In experiments on unstrained SiC (R3m), the volume is 10.33 Å³/atom (diffraction). 4H-silicon carbide ((0001) biaxial strain, ε = -1.5%) was studied in MEAM (force field), where its volume equals 10.1 Å³ per atom.

ordered W₀.₂₅Mo₀.₇₅S₀.₅Te₁.₅ in Imm2, No. 44 (uniaxial [100] strain of -2.25%) was studied in rev-vdW-DF2, where its volume equals 23.3 Å³ per atom.

Hf₂Ti₂TaN₅ in R3m, No. 160 was studied in DFT-PBE, where its volume equals 10.7 Å³ per atom.

Measurements on Re (P63/mmc) at ambient pressure find a volume of 14.71 Å³/atom (diffraction). Within DFT-PBE, hcp Re in P63/mmc (at 10 GPa) is found to have a volume of 14.6 Å³ per atom.

ordered InAs₀.₅P₀.₅ in P3m1, No. 156 ((0001) biaxial strain, ε = -1%) was studied in PET-OMat-S (machine-learned potential), where its volume equals 27.6 Å³ per atom.

Within DFT-PBEsol, Zn₂HgSeTe₂ in P3m1, No. 156 is found to have a volume of 28.2 Å³ per atom.

Within EAM (force field), Fe₁₄CoNi in Cmmm, No. 65 is found to have a volume of 11.7 Å³ per atom.

MgNiTi₄O₈ in F-43m, No. 216 was studied in PET-OMat-S (machine-learned potential), where its volume equals 11.2 Å³ per atom.

Within PET-OMAD-S (machine-learned potential), Li2TaNbO6 in R-3 is found to have a volume of 10.6 Å³ per atom.

SnPbSeTe in Pmn2₁, No. 31 (at 1.5 GPa) was studied in rev-vdW-DF2, where its volume equals 29.7 Å³ per atom.

Ag₂In in P6₃/mmc, No. 194 (at 5 GPa) was studied in PET-OMat-S (machine-learned potential), where its volume equals 18.6 Å³ per atom.

Measurements on MgCdC2O6 (R-3) find a volume of 10.30 Å³/atom (diffraction). dolomite-type MgCdC2O6 in R-3 was studied in DFT (LDA), where its volume equals 10.1 Å³ per atom.

Mg₃H₄Se₅ in P-3m1, No. 164 was studied in PBE+D3(BJ), where its volume equals 18.0 Å³ per atom.

Within DFT-PBEsol, Fe₄WTeO₁₂ in Cmmm, No. 65 is found to have a volume of 9.6 Å³ per atom.

Within SevenNet-l3i5 (machine-learned potential), ordered Sn₀.₅Ge₀.₅Se₀.₅Te₀.₅ in P4mm, No. 99 is found to have a volume of 29.0 Å³ per atom.

Within DFT-PBEsol, Ba₂SrTi₃O₉ in Amm2, No. 38 ((001) biaxial strain, ε = -1.2%) is found to have a volume of 12.2 Å³ per atom.